DFT results

Ba2TiPbO6 [Fm-3m]; PBEsol (remark: doubtful: the cell's symmetry or starting geometry may have kept it from a lower structure); polycrystalline shear modulus in the Voigt-Reuss-Hill approximation 85.30 GPa; aggregate Young's modulus Y (VRH) 214.6 GPa
β-SiC, at 7.5 GPa; GFN1-xTB (tight binding); average volume per atom 10.9 Å^3/atom [experiment: SiC (F-43m) at ambient pressure: volume 10.35 Å³/atom (diffraction)]
ReVS4 [P-3m1]; PBE+D3(BJ); total magnetic moment per atom 0.11 μB per atom
trigonal Al₄In₇GaN₁₂ [P3m1]; PBEsol; lowest optical-branch frequency at the BZ center (negative for an imaginary mode) 73.92 1/cm
La2YLuO6 [Pm], -3.6% uniaxial strain along [010]; PBE; longest Y–X distance (X = first-shell neighbor) 2.867 Å; mean ε_trans 1.752 %
Ag2S [Cmcm], -3% uniaxial strain along [100]; PBEsol; E(ε) − E(0) 1.606 meV per atom; tension-positive uniaxial stress -0.933 GPa
tetragonal ordered Sn₀.₅Ge₀.₅S₂ [I4̄], +0.8% uniaxial strain along [100]; mBJ; calculated minimum vertical band gap 2.971 eV
hexagonal BaMoS₃ [P6₃/mmc]; PBEsol; ρ_calc 4.977 g/cm3; average nearest-neighbor distance 2.603 Å; unit-cell edge length a 6.641 Å; lattice parameter c 5.756 Å; avg. NN distance at the Mo site (6 neighbors) 2.424 Å
monoclinic TiYTa₂O₈ [C2]; PBE; lowest optical-branch frequency at the BZ center (negative for an imaginary mode) 88.32 1/cm
orthorhombic ordered PtGe₀.₅Si₀.₅ [Pmn2₁]; PBE; density of states within about 0.2 eV of the Fermi energy 0.243 states/eV per atom
NbW3Se6Te2 [Pm]; PW91; calculated VBM–CBM gap 0.00 eV
LiCu7O4 [C2/m]; PBEsol; lowest optical-branch frequency at the BZ center (negative for an imaginary mode) 39.24 1/cm